Simulation summary

* Ni6CuAgAl8 (Cmmm): PBEsol mass density 6.205 g/cm^3, mean nearest-neighbor separation 2.496 Å, lattice parameter a 5.893 Å, cell length b 11.60 Å, c 5.790 Å, mean nearest-neighbour (NN) distance of silver for a coordination number of 14 2.742 Å
* ordered H2Mg0.5Cd0.5O2 (C2/m), two-dimensional structure, 2 layers: HSE06@PBE ionization potential (IP) 5.4 eV
* ordered Hf0.75Ti0.25S2, two-dimensional structure: SCAN (remark: doubtful: it includes the strain energy of another functional's geometry) formation energy -1.7 eV atom⁻¹
* α-quartz GeO2, neutral missing Ge atom, 27-atom cell: PBEsol (remark: doubtful) maximum local spin moment 0.829 μ_B
* Sc3Al2InN6 (Cm): PET-MAD-S 1.6+D3(BJ) (machine-learned potential) formation energy -1.6 eV atom⁻¹
* ZrSSe (P3m1), two-dimensional structure, 1 layer: HSE06@PBE (remark: doubtful) electron affinity 4.8 eV
* face-centered cubic Ti(110) surface, 10.0 Å film: rev-vdW-DF2 workfunction 3.4 eV; vs observed: Ti (hcp, P63/mmc): work function = 4.33 eV
* CoAl (R-3m), neutral Al-on-Co antisite, 32-atom cell, Co-rich: PET-OMat-S (machine-learned potential) E_f 0.8 eV
* ordered Sn0.25Si0.75C(11-20) surface (P3m1), 8.1 Å film: HSE06 calculated Eg^dir 0.994 eV
* GaAlN2 (P3m1), (11-20) surface, 7.8 Å film: HSE06@PBE electron affinity 3.0 eV
* Fe3Pt, film with its surfaces parallel to the (111) planes, about 9 Å thick: PBEsol near-Fermi-level density of states (DOS, window half-width ≈ 0.2 eV) 1.218 states/eV per atom, spin polarisation in the vicinity of the Fermi level -74.95 %, maximum local spin moment 2.808 μ_B
* ordered Hf0.5Ti0.5Si2 (Amm2): PBE formation energy -0.6 eV atom⁻¹
* Zn2SnGeO6 (R3): LDA (remark: doubtful: it includes the strain energy of another functional's geometry) ΔE_mix vs. R-3 ZnSnO3 and R-3 ZnGeO3 11.45 meV per atom
* Ga3NPAs (P3m1), S substituting for As, 1 in 4: PBEsol ΔE_sub -0.8 eV
* CaCu5-type LaNi5 (P6/mmm): SCAN calculated band gap Eg 0.0 eV; vs observed: band gap = 0 eV (Haucke compound, a metal, no gap)
* MoSeTe (Pmma), In at the Mo position (next to 2 Se and 4 Te), 1 in 8: optB88-vdW (remark: doubtful) M_tot per cell 0.164 μ_B, maximum local spin moment 0.042 μ_B
* ordered Ge2.5Si0.5N4 (F-43m), neutral Si-on-Ge antisite defect (4-fold site), 28-atom cell, from the pure elements: PBE+D3(BJ) (remark: doubtful: it includes the strain energy of another functional's geometry) E_f -2.0 eV
* ordered YTa0.5Nb0.5O4 (C2), neutral missing O atom (site 3 of 4), 24-atom cell, from the pure elements: PBE (remark: doubtful: it includes the strain energy of another functional's geometry) E_f 6.3 eV
* Hf2ZrSe3Te3 (P3m1), neutral missing Te atom (site 3 of 3), 36-atom cell: LDA near-Fermi-level density of states (DOS, window half-width ≈ 0.4 eV) 0.331 states/eV per atom
* ZrTiN2 (P4/mmm), (110) surface, 8.9 Å film: rVV10 near-Fermi-level density of states (DOS, window half-width ≈ 0.2 eV) 0.530 states/eV per atom
* 3R-MoSe2, two-dimensional structure, 2 layers: HSE06@PBE calculated band gap Eg 1.6 eV; vs observed: MoSe2 (R3m): optical gap = 1.54 eV (nanostructure, 1 layer, photoluminescence)
* W, film with its surfaces parallel to the (001) planes, about 8 Å thick: PBEsol calculated band gap Eg 0.0 eV
* ordered PtS0.5Se1.5(010) surface (Cm), 3.7 Å film: PBEsol mean nearest-neighbor separation 2.273 Å, geometric slab thickness excluding atomic radii 2.815 Å, minimum interatomic distance 2.212 Å
* antifluorite K2ReCl6: PBE (remark: not the ground state) cell volume per atom 28 Å³ per atom; vs observed: volume = 26.64 Å³/atom (diffraction)